Simulation summary

BeHg2Zn2Se5 in No. 119 by rVV10 → formation enthalpy -0.4 eV per atom
Hf2PtPd in P4/mmm by DFT (PBEsol) → K_0 182 GPa
LiYTe2 in No. 156 by HSE06 hybrid DFT → computed minimum direct band gap 2.971 eV, harmonic average of the effective mass of holes over crystal directions 0.358 m_e
InAl3P4 in No. 115, at a pressure of 2 GPa by DFT (PBEsol) → mean atomic volume 21 Å³/atom
strontium monotelluride in No. 194 by r2SCAN+D3(BJ) → computed band gap 2.3 eV; vs expt.: SrTe (Fm-3m): smallest direct gap = 3.6 eV (optical spectroscopy)
Ta3Mn3Ir3Al2Tl in No. 44 by SevenNet-0 (machine-learned potential) → isotropic aggregate V_S 1.566 km s⁻¹, Debye temperature derived from elastic moduli 213.0 K
Ga2AlAsSb2 in I-4m2, -2% uniaxial strain along [110] by PET-OMat-S (machine-learned potential) → mean atomic volume 22 Å³/atom
In6N3PAs2 in No. 157, at a pressure of 6 GPa by BLYP → N(E) within ~0.4 eV of E_F 0.137 states/eV per atom
Fr2Li3I2Br3 in C2/m by r2SCAN meta-GGA (remark: doubtful: the cell and its end members may not have kept one structure) → mixing enthalpy with respect to C2/m Fr2Li3I5 and C2/m Fr2Li3Br5 2.461 meV per atom
Ni3Zn2Al in No. 65 by SOGGA → mean atomic volume 11 Å³/atom
orthorhombic indium orthovanadate by DFT (PBEsol) → orientation-averaged phonon thermal conductivity at 300 K 10.71 W/m-K, lattice thermal conductivity (κ_xx + κ_yy + κ_zz)/3 at 300 K with one isotope per element 10.72 W/m-K
A15 Nb3Au, +3% biaxial strain parallel to (111) by WC → computed band gap 0.0 eV; vs expt.: unstrained Nb3Au (A15, Pm-3n): band gap = 0 eV (a metal, no gap)
TiO2(B) in C2/m, +1% uniaxial strain along [001] by GFN1-xTB (tight binding) → mean atomic volume 11 Å³/atom; vs expt.: unstrained TiO2 (P42/mnm): volume = 10.41 Å³/atom (diffraction)
AlB2N3 in No. 44, at a pressure of 4 GPa by HSE06 hybrid DFT → computed minimum direct band gap 4.791 eV
RbLiTiF6 in No. 149 by r2SCAN meta-GGA → mean atomic volume 16 Å³/atom
Pd3Au in No. 139, at a pressure of 2 GPa by HISS (remark: doubtful: it relaxed to a cell whose proportions differ from the given one's by over 8%) → computed band gap 0.0 eV
MgHfSb in No. 129 by PET-OMAD-S (machine-learned potential) → frequency of the lowest Γ-point optical mode (negative values denote imaginary frequencies) 91.14 cm⁻¹
WMo2S5Te in No. 156 by r2SCAN+D3(BJ) → frequency of the lowest Γ-point optical mode (negative values denote imaginary frequencies) 22.55 cm⁻¹
elemental sulfur in No. 67, at a pressure of 0.5 GPa by r2SCAN+D3(BJ) → mean atomic volume 23 Å³/atom; vs expt.: S (Fddd) at ambient pressure: volume = 25.76 Å³/atom (298 K, diffraction)
RuCo3Al4 in No. 123 by HSE06 hybrid DFT → N(E) within ~0.2 eV of E_F 0.190 states/eV per atom
silver monoxide in No. 131 by WC (remark: doubtful: it includes the strain energy of another functional's geometry) → formation enthalpy -0.1 eV per atom; vs expt.: Ag2O2 (P21/c): formation enthalpy = -5.8 kcal/mol, or -0.0629 eV/atom (298 K)
KCsLiVTe4 in I-4 by r2SCANh → computed band gap 1.5 eV
Ba2Mg3Al in R-3m by DFT-LDA → N(E) within ~0.2 eV of E_F 0.820 states/eV per atom
KRhF6 in No. 148 by WC → magnetic moment 0.2 Bohr magnetons per atom